Calculated properties

## SnO2 in P3221, (0001) surface, 8.5 Å film
r2SCAN results
calculated Eg^dir: 2.284 eV
experiment: bulk SnO2 (rutile, P42/mnm): band gap = 3.5 eV

## RbLaS2 in R-3m, under -2% of biaxial strain in the (0001) plane
HSE06 results
calculated widest band gap in the vicinity of the Fermi level: 3.605 eV
calculated HOMO-LUMO energy gap ΔEHL: 3.605 eV
experiment: RbLaS2 (R-3m): band gap = 3.84 eV (doped, band edge in photoluminescence excitation)

## trigonal SnSi5C6 in No. 156
GFN1-xTB (tight binding) results
C13: 84.62 GPa
C33: 414.8 GPa
C44: 101.0 GPa

## monoclinic ordered YTa0.5Nb0.5O4 in No. 3
PBE results
effective mass of electrons: 2.89 m₀